{"formula": "MoSe2", "case": "2D sheet", "xc": "r²SCAN", "average in-plane Young's modulus of the sheet [N/m]": 110.5}
{"formula": "ZrPtSe2Te2", "case": "2D sheet", "xc": "r²SCAN", "remark": "doubtful", "ionization potential [eV]": 5.00}
{"formula": "Sn5GeSi4", "sg": "Imm2", "case": "-2% biaxial strain in the (001) plane", "xc": "DFT-LDA", "maximum distance from Sn to its first-shell neighbors [Å]": 2.767, "relative change in the (001) interplanar spacing [%]": 1.767}
{"formula": "orthorhombic TiSi2O6", "sg": "C222, No. 21", "case": "C222 order with 33% unlike pairs", "xc": "DFT-LDA", "formation energy from the elements [eV atom⁻¹]": -3.15}
{"formula": "SnSi3", "sg": "Pmma", "case": "+1.5% uniaxial strain along [010]", "xc": "GGA-PBE", "remark": "doubtful", "E_strain [meV per atom]": 1.698}
{"formula": "cubic GaPt7", "sg": "Fm-3m, No. 225", "xc": "GFN1-xTB (tight binding)", "volume per atom [Å³/atom]": 16.5}
{"formula": "orthorhombic Na6CS", "sg": "Pmmm, No. 47", "case": "at 4.5 GPa", "xc": "GGA-PBEsol", "a-axis length [Å]": 4.576, "lattice parameter b [Å]": 4.939, "unit-cell edge length c [Å]": 7.927, "density [g cm⁻³]": 1.687, "mean distance to the closest neighbouring atom [Å]": 2.455, "shortest Na–X distance (X in the first shell) [Å]": 2.401}
{"formula": "Ga4N3P", "sg": "Imm2", "xc": "PET-OMat-S+D3(BJ) (machine-learned potential)", "volume per atom [Å³/atom]": 13.6}
{"formula": "monoclinic In2YAl3N6", "sg": "Cm, No. 8", "xc": "HSE06@PBE", "calculated band gap [eV]": 2.60}
{"formula": "trigonal GdYO3", "sg": "P3m1, No. 156", "xc": "MACE-MPA-0 (machine-learned potential)", "volume per atom [Å³/atom]": 14.1}
{"formula": "TiBr2", "case": "2D sheet", "xc": "r²SCAN", "directionally averaged hole effective mass (harmonic mean) [m_e]": 2.166}
{"formula": "CuAu-ordered GaP0.5As0.5", "sg": "P-4m2, No. 115", "xc": "GGA-PBEsol", "Debye temperature from elastic constants [K]": 377.6}
{"formula": "GaAl4P4As", "sg": "R3m", "case": "at 2 GPa", "xc": "r²SCAN", "directionally averaged hole effective mass (harmonic mean) [m_e]": 0.351}
{"formula": "trigonal GaBPSb", "sg": "P3m1, No. 156", "case": "+1.6% biaxial strain in the (10-10) plane", "xc": "PET-MAD-S 1.6 (machine-learned potential)", "softest optical mode frequency at q = 0 (negative if unstable) [cm^-1]": 86.30}
{"formula": "GaSb", "case": "+1% biaxial strain in the (001) plane", "measured": "unstrained GaSb (zinc blende, F-43m): highest zone-centre phonon = 225.6 cm⁻¹ (Raman scattering)", "xc": "SevenNet-0 (machine-learned potential)", "remark": "without LO-TO splitting", "top zone-centre optical mode [cm^-1]": 180}
{"formula": "monoclinic ordered Mg0.5Zn0.5SnO3", "sg": "Pm, No. 6", "case": "+1% uniaxial strain along [010]", "xc": "rigid-ion Morse (force field)", "volume per atom [Å³/atom]": 11.7}